Simulation summary

Task: estimate the GGA-PBE result for Si₄Ti₃V (Pm, monoclinic).
Answer: ρ 4.399 g/cc, mean distance to the closest neighbouring atom 2.468 Å, unit cell dimension a 4.959 Å, length of lattice vector b 3.639 Å, c-axis length 6.420 Å and conventional-cell β 90.67 degrees

Experimentally, Pd2Sr (Fd-3m) has a density of 8.474 g/cm³ (Cu2Mg type (C15)) and a = 7.8 Å (Cu2Mg type (C15), X-ray diffraction).
Task: estimate the r2SCAN meta-GGA result for cubic Laves phase Pd₂Sr.
Answer: ρ 8.193 g/cc, mean distance to the closest neighbouring atom 2.942 Å, unit cell dimension a 7.869 Å and average distance from the Sr site to its 16 nearest neighbors 3.298 Å

In experiments on Ti0.5Zr0.5O2 (orthorhombic, Pbcn), the density is 5.15 g/cm³ (theoretical density from unit cell).
Task: estimate the GGA-PBE result for ordered Ti₀.₅Zr₀.₅O₂ (P2₁, monoclinic).
Answer: ρ 5.126 g/cc, mean distance to the closest neighbouring atom 1.989 Å, unit cell dimension a 5.028 Å, length of lattice vector b 5.087 Å, c-axis length 5.215 Å and conventional-cell β 99.41 degrees

Task: estimate the PBE+D3(BJ) result for NbS₃TeW (P6̄m2, hexagonal).
Answer: ρ 7.175 g/cc, mean distance to the closest neighbouring atom 2.528 Å, unit cell dimension a 3.247 Å, c-axis length 25.37 Å and average distance from the Nb site to its 6 nearest neighbors 2.628 Å

Task: estimate the DFT-LDA result for Ba₆O₂SnZr (P4/mmm, tetragonal).
Answer: ρ 5.749 g/cc, mean distance to the closest neighbouring atom 2.891 Å, unit cell dimension a 5.337 Å, c-axis length 10.81 Å and average distance from the Zr site to its 12 nearest neighbors 3.803 Å

Task: estimate the GGA-PBEsol result for NbO₄Ti (Pc, monoclinic).
Answer: ρ 5.756 g/cc, mean distance to the closest neighbouring atom 1.987 Å, unit cell dimension a 4.801 Å, length of lattice vector b 5.050 Å, c-axis length 4.874 Å and conventional-cell β 90.88 degrees

Q: What does GGA-PBEsol give for Cd2SeTe (R-3m)?
A: The ρ is 7.255 g/cc, the mean distance to the closest neighbouring atom is 2.878 Å, the unit cell dimension a is 4.089 Å, the c-axis length is 20.46 Å and the average distance from the Cd site to its 6 nearest neighbors is 2.914 Å.

Task: estimate the GGA-PBEsol result for Ta3C2Si (P63/mmc).
Answer: ρ 13.04 g/cc, mean distance to the closest neighbouring atom 2.267 Å, unit cell dimension a 3.127 Å, c-axis length 17.89 Å and mean first-shell distance ⟨R⟩ for the Ta site 2.200 Å

Q: What does rev-vdW-DF2 give for ordered NbSe₀.₇₅Te₁.₂₅ (P3m1, trigonal)?
A: The ρ is 6.879 g/cc, the mean distance to the closest neighbouring atom is 2.706 Å, the unit cell dimension a is 3.581 Å, the c-axis length is 27.10 Å and the average distance from the Nb site to its 6 nearest neighbors is 2.733 Å.

In experiments on Ni (Fm-3m), the density is 8.91 g/cm³ (300 K, bulk). In experiments on Ni (Im-3m), a = 2.82 Å (film, 3.5 nm, grazing-angle XRD).
Q: What does GGA-PBE give for Ni (Im3̄m, cubic)?
A: The ρ is 8.881 g/cc, the mean distance to the closest neighbouring atom is 2.425 Å, the unit cell dimension a is 2.800 Å and the min. NN distance for Ni is 2.425 Å.

Q: What does GGA-PBEsol give for In2AuSb3 (Imm2)?
A: The ρ is 6.747 g/cc, the mean distance to the closest neighbouring atom is 2.708 Å, the unit cell dimension a is 4.605 Å, the length of lattice vector b is 13.96 Å, the c-axis length is 6.066 Å and the average distance from the Au site to its 4 nearest neighbors is 2.646 Å.

In experiments on LaPt (Cmcm), a = 3.974, b = 11.037, c = 4.558 Å (on the paper's own axes).
Task: estimate the r2SCAN meta-GGA result for LaPt (Cmcm, orthorhombic).
Answer: ρ 10.97 g/cc, mean distance to the closest neighbouring atom 3.044 Å, unit cell dimension a 3.994 Å, length of lattice vector b 11.15 Å, c-axis length 4.541 Å and average distance from the Pt site to its 9 nearest neighbors 3.095 Å